DFT results

Within PBEsol, zinc-blende TaN (space group F-43m) is found to have a density of 12.36 g cm⁻³, a mean nearest-neighbor separation of 2.041 Å, a unit-cell edge length a of 4.714 Å and an average distance from the Ta site to its 4 nearest neighbors of 2.041 Å. Experimentally, TaN (ε, hexagonal, P-62m) has a density of 13800 kg/m³.
ZnIn₂SnO₆ (space group P6̄m2, no. 187) was studied in PBEsol, where its density equals 6.644 g cm⁻³, its mean nearest-neighbor separation equals 2.042 Å, its unit-cell edge length a equals 3.522 Å, its c-axis length equals 11.86 Å and its average distance from the Zn site to its 3 nearest neighbors equals 2.034 Å.
YBr (space group P3̄m1, no. 164) was studied in r2SCAN+D3(BJ), where its density equals 4.587 g cm⁻³, its mean nearest-neighbor separation equals 2.907 Å, its unit-cell edge length a equals 3.759 Å, its c-axis length equals 9.987 Å and its average distance from the Br site to its 3 nearest neighbors equals 2.907 Å.
Within PBEsol, NiRu₂Zn (space group P4/mmm, no. 123) is found to have a density of 10.72 g cm⁻³, a mean nearest-neighbor separation of 2.578 Å, a unit-cell edge length a of 3.646 Å, a c-axis length of 3.799 Å and an average distance from the Ru site to its 12 nearest neighbors of 2.615 Å.
Sr₂TiSnO₆ (space group Fm3̄m, no. 225) was studied in PBEsol, where its density equals 5.780 g cm⁻³, its mean nearest-neighbor separation equals 2.124 Å, its unit-cell edge length a equals 7.953 Å and its average distance from the Ti site to its 6 nearest neighbors equals 1.940 Å.
cubic LaAlO₃ (biaxially strained by +2.4% in the (001) plane) was studied in PBEsol, where its density equals 6.421 g cm⁻³, its mean nearest-neighbor separation equals 2.050 Å, its min. O–1NN distance equals 1.855 Å, its largest O–ligand distance in the first coordination shell equals 1.931 Å and its strain perpendicular to the (001) plane equals -1.638 %. Measurements on unstrained LaAlO3 (perovskite, R-3c) find a density of 6.532 g/cm³ (from unit-cell volume).
InB₃N₂P₂ (space group P3m1, no. 156) was studied in rev-vdW-DF2, where its density equals 3.538 g cm⁻³, its mean nearest-neighbor separation equals 1.861 Å, its unit-cell edge length a equals 3.109 Å, its c-axis length equals 13.30 Å and its average distance from the In site to its 3 nearest neighbors equals 2.034 Å.
Mg₂TeS (space group Cm, no. 8) was studied in r2SCAN, where its density equals 3.135 g cm⁻³, its mean nearest-neighbor separation equals 2.537 Å, its unit-cell edge length a equals 7.463 Å, its c-axis length equals 6.917 Å, its β angle of the conventional unit cell equals 90.01 degrees and its average distance from the Mg site to its 4 nearest neighbors equals 2.627 Å.
Within PBEsol, YH₃ (space group Fm3̄m, no. 225) (biaxially strained by +1.2% in the (001) plane) is found to have a density of 4.591 g cm⁻³, a mean nearest-neighbor separation of 2.211 Å, a min. H–1NN distance of 2.211 Å, a largest H–ligand distance in the first coordination shell of 2.211 Å and a strain perpendicular to the (001) plane of -2.150 %. Experiment gives unstrained YH3 (hexagonal close-packed) a density of 3.946 g/cm³ (X-ray density).
Within LDA, SbFeO₃ (space group R3c, no. 161) (AFM, alternating (0001) planes) is found to have a density of 6.529 g cm⁻³ and a mean nearest-neighbor separation of 1.951 Å.
KGdCo₂O₆ (space group P4/mmm, no. 123) was studied in PBEsol, where its density equals 6.498 g cm⁻³, its mean nearest-neighbor separation equals 2.006 Å, its unit-cell edge length a equals 5.392 Å, its c-axis length equals 3.606 Å and its average distance from the Gd site to its 8 nearest neighbors equals 2.491 Å.
Within PBEsol, Hf2Ti3O10 (space group C2/m) is found to have a density of 7.475 g cm⁻³, a mean nearest-neighbor separation of 2.023 Å, a unit-cell edge length a of 10.76 Å, a length of lattice vector b of 4.905 Å, a c-axis length of 7.664 Å and a β angle of the conventional unit cell of 133.5 degrees.
Within PBEsol, MgAl₂ZrO₆ (space group P4/mmm, no. 123) is found to have a density of 4.639 g cm⁻³, a mean nearest-neighbor separation of 1.952 Å, a unit-cell edge length a of 3.601 Å, a c-axis length of 7.328 Å and an average distance from the Mg site to its 12 nearest neighbors of 2.656 Å.
C₂Ge₅Si₅ (space group P3m1, no. 156) was studied in r2SCAN, where its density equals 4.045 g cm⁻³, its mean nearest-neighbor separation equals 2.181 Å, its unit-cell edge length a equals 3.683 Å, its c-axis length equals 18.44 Å and its average distance from the C site to its 4 nearest neighbors equals 2.052 Å.
Within PBEsol, Ca₂GeO₄ (space group P3̄m1, no. 164) is found to have a density of 3.745 g cm⁻³, a mean nearest-neighbor separation of 1.881 Å, a unit-cell edge length a of 5.713 Å, a c-axis length of 6.801 Å and a closest interatomic contact involving calcium of 2.059 Å. As measured, Ca2GeO4 (α) has a density of 3.62 g/cm³.
BaCaLuAsO₆ (space group F4̄3m, no. 216) was studied in PBE, where its density equals 6.606 g cm⁻³, its mean nearest-neighbor separation equals 2.098 Å, its unit-cell edge length a equals 8.073 Å and its average distance from the Lu site to its 6 nearest neighbors equals 2.165 Å.
Within PBE, Mg₄CBr₄ (space group I4/mmm, no. 139) is found to have a density of 3.906 g cm⁻³, a mean nearest-neighbor separation of 2.591 Å, a unit-cell edge length a of 4.789 Å, a c-axis length of 15.90 Å and an average distance from the Mg site to its first coordination shell of 2.362 Å.
Within PBE, hcp Au (space group P63/mmc) is found to have a density of 18.18 g cm⁻³, a mean nearest-neighbor separation of 2.921 Å, a unit-cell edge length a of 2.921 Å, a c-axis length of 4.872 Å and an average distance from the Au site to its 12 nearest neighbors of 2.942 Å. Experimentally, it has a = 2.9, c = 4.88 Å (diffraction). Experimentally, Au (Fm-3m) has a density of 19.32 g/cm³ (cast).
Sn₂ZrS₃Se₃ (space group P3m1, no. 156) was studied in PBE+D3(BJ), where its density equals 5.149 g cm⁻³, its mean nearest-neighbor separation equals 2.636 Å, its unit-cell edge length a equals 3.731 Å, its c-axis length equals 17.70 Å and its average distance from the Sn site to its 6 nearest neighbors equals 2.650 Å.
Mo₂Ta₂CN₃ (space group P3m1, no. 156) was studied in PBE, where its density equals 11.81 g cm⁻³, its mean nearest-neighbor separation equals 2.202 Å, its unit-cell edge length a equals 2.928 Å, its c-axis length equals 11.52 Å and its average distance from the Ta site to its 3 nearest neighbors equals 2.214 Å.
Within PBEsol, AgCuO (space group Cmme, no. 67) is found to have a density of 7.088 g cm⁻³, a mean nearest-neighbor separation of 1.907 Å, a unit-cell edge length a of 5.932 Å, a length of lattice vector b of 7.559 Å, a c-axis length of 3.917 Å and an average distance from the Ag site to its 2 nearest neighbors of 2.102 Å.
Sn₂N₂S (space group P6₃/mmc, no. 194) was studied in PBE, where its density equals 6.436 g cm⁻³, its unit-cell edge length a equals 3.591 Å and its c-axis length equals 13.75 Å.
CdZn₂OTe₂ (space group Cm, no. 8) was studied in r2SCAN, where its density equals 6.105 g cm⁻³, its mean nearest-neighbor separation equals 2.254 Å, its unit-cell edge length a equals 13.56 Å, its length of lattice vector b equals 4.056 Å, its c-axis length equals 5.479 Å and its β angle of the conventional unit cell equals 111.7 degrees.
Sn₂HfRuO₆ (space group C2/m, no. 12) was studied in PBE, where its density equals 7.692 g cm⁻³, its mean nearest-neighbor separation equals 2.100 Å, its unit-cell edge length a equals 9.757 Å, its length of lattice vector b equals 5.696 Å, its c-axis length equals 5.856 Å and its β angle of the conventional unit cell equals 125.6 degrees.
Within r2SCAN, SnSiO₄ (space group P6̄m2, no. 187) is found to have a density of 2.619 g cm⁻³, a mean nearest-neighbor separation of 1.682 Å, a unit-cell edge length a of 5.740 Å, a c-axis length of 9.366 Å and an average distance from the Sn site to its 4 nearest neighbors of 1.907 Å.
InGa3Te4 (space group P3m1) was studied in PBE+D3(BJ), where its density equals 5.565 g cm⁻³, its mean nearest-neighbor separation equals 2.629 Å, its unit-cell edge length a equals 4.136 Å, its c-axis length equals 16.80 Å and its average distance from the Te site to its 3 nearest neighbors equals 2.728 Å.
Within LDA, FeNiS₂ (space group Fd3̄m, no. 227) is found to have a density of 5.898 g cm⁻³, a mean nearest-neighbor separation of 2.315 Å, a unit-cell edge length a of 9.302 Å and an average distance from the Fe site to its 6 nearest neighbors of 2.347 Å.
Within PBE, PbMgTa₂N₄ (space group I4̄m2, no. 119) is found to have a density of 11.16 g cm⁻³, a mean nearest-neighbor separation of 2.251 Å, a unit-cell edge length a of 4.558 Å, a c-axis length of 9.300 Å and an average distance from the Pb site to its 6 nearest neighbors of 2.335 Å.
TaSbS₅ (space group I4mm, no. 107) was studied in PBEsol, where its density equals 3.345 g cm⁻³, its mean nearest-neighbor separation equals 2.351 Å, its unit-cell edge length a equals 6.059 Å, its c-axis length equals 12.52 Å and its average distance from the S site to its 2 nearest neighbors equals 2.568 Å.
Within r2SCAN, Zr₃Si₃N₈ (space group P31c, no. 159) is found to have a density of 4.124 g cm⁻³, a mean nearest-neighbor separation of 1.823 Å, a unit-cell edge length a of 8.463 Å, a c-axis length of 6.103 Å and an average distance from the Zr site to its 4 nearest neighbors of 2.056 Å.
Within PBE, SrAgOF (space group P4/nmm) is found to have a density of 5.970 g cm⁻³, a mean nearest-neighbor separation of 2.496 Å, a unit-cell edge length a of 3.833 Å, a c-axis length of 8.728 Å and an average distance from the Sr site to its 4 nearest neighbors of 2.451 Å.
Within PBE, AuAgIn₆ (space group R3̄m, no. 166) is found to have a density of 8.228 g cm⁻³, a mean nearest-neighbor separation of 3.019 Å, a unit-cell edge length a of 5.327 Å, a c-axis length of 24.48 Å and an average distance from the In site to its first coordination shell of 3.376 Å.